1. TaVN2 (space group Pmm2): RPBE formation energy -0.93 eV/atom
2. RbAg3O2 (space group P-3m1): LDA (remark: doubtful: it includes the strain energy of another functional's geometry) formation energy -0.38 eV/atom
3. TiWGe (space group P-62m), (11-20) biaxial strain, ε = +1%: PBEsol calculated electronic band gap 0.00 eV
4. MoLi7 (space group Fm-3m): PBE average DOS within approximately ±0.2 eV of the Fermi level 0.469 states/eV per atom, spin polarization near E_F -9.64 %, max. atomic spin moment m_s 2.794 μ_B
5. MgZnF4 (space group Cmmm): PBEsol calculated smallest direct gap 5.078 eV
6. α-Co, (0001) biaxial strain, ε = +1.6%: PET-OMat-S (machine-learned potential) cell volume per atom 11.0 Å^3/atom [experiment: unstrained Co (P63/mmc): volume = 11.08 Å³/atom (diffraction)]
7. Rb2TlBiCl6 (space group Fm-3m): PBEsol ρ 3.700 g/cc, avg. NN distance r_NN 2.972 angstrom, cell length a 11.27 angstrom, mean bond length between the Rb site and its 12 nearest neighbours 3.986 angstrom
8. InGaSSe, sheet: PET-OMAD-S (machine-learned potential) mean in-plane stiffness (2D Young's modulus) 58.44 N/m
9. MgZn5O6 (space group Cm), (001) biaxial strain, ε = +1.6%: LDA+U calculated electronic band gap 1.23 eV
10. As2SeTe2 (space group R-3m): PET-OMat-S+D3(BJ) (machine-learned potential) formation energy -0.07 eV/atom
11. AgCu3Ni2Sn2 (space group Pmm2): PBEsol cell volume per atom 14.0 Å^3/atom
12. alpha-quartz GeO2 (space group P3121), at 5 GPa: PBE calculated electronic band gap 3.19 eV [experiment: GeO2 (hexagonal, quartz type, P3121) at ambient pressure: band gap = 6.6 eV]
13. Ba2BiTaO6 (space group P4/mmm): MS2 calculated electronic band gap 0.00 eV [experiment: Ba2BiTaO6 (R-3): band gap = 3.2 eV (film, 40 nm, optical absorption)]
14. HfV (space group P-6m2): PBEsol magnetic moment 0.53 Bohr magnetons per atom
15. Ge3STe2 (space group I4/mmm): LDA compression modulus 61 GPa
16. InGa2N3 (space group Cm), uniaxial strain ∥ [010]: -1%: PBEsol cell length a 14.42 angstrom, cell length b 3.249 angstrom, unit-cell edge length c 6.609 angstrom, ρ 6.525 g/cc, avg. NN distance r_NN 1.975 angstrom, shortest In nearest-neighbour distance 2.115 angstrom